Simulation summary

crystal; symmetry; system; measured; functional; result
AlCa; Cmcm; -; -; r2SCAN+rVV10; "calculated density 2.06 g/cm^3; decomposition energy ΔE_d (compound minus competing phases) 35 meV/atom; atomization energy per atom 3.24 eV per atom; electronic density of states at the Fermi level N(E_F) 0.44 per eV per atom"
neodymium aluminate perovskite; R-3c; -; -; r2SCAN+rVV10; "modulus of rigidity (G) 128 GPa; Young's modulus 320 GPa"
ordered W0.5Mo0.5Te2; P-6m2; -; -; HSE06+D3; calculated VBM–CBM gap 0.9 eV
InSb3O6; Pbca; -; -; r2SCAN+rVV10; "modulus of rigidity (G) 35 GPa; Young's modulus 83 GPa"
TcMo(01-11) surface; P-3m1; -; -; r2SCAN+rVV10; γ_surf 3.3 J m-2
barium tetraborate; Pmn21; gap: G0W0; -; MPB, on r2SCAN with the gap of G0W0@r2SCAN; lower wavelength bound of a waveguide's anomalous-dispersion regime 441 nm
Ga12ZnK4Sb4P6; I-43m; -; -; r2SCAN; E_f -0.4 eV per atom
hexagonal yttrium disilicide; -; -; volume = 17.71 Å³/atom (diffraction); r2SCAN; mean atomic volume 19 Å³/atom